Crystal, Space group, Functional, Compression modulus [GPa], measured
Mn5PdS8, C2/m, DFT (r2SCAN), 76, -
YSb3Te6, R3m, r²SCAN+D4, 29, -
CdCsNdTe3, Cmcm, DFT (r2SCAN), 18, -
Pd3Se6Te2, R-3, DFT (r2SCAN), 59, -
As2Te3, P2_1/c, r²SCAN+rVV10, 20, "As2Te3 (C2/m): bulk modulus 24 GPa (powder, high-pressure X-ray diffraction)"
LiSc4Ge4, Pnma, DFT (r2SCAN), 83, -
K2SnS3, P-1, DFT (r2SCAN), 17, -
CuLaSTe, P2_1/c, r²SCAN+rVV10, 69, -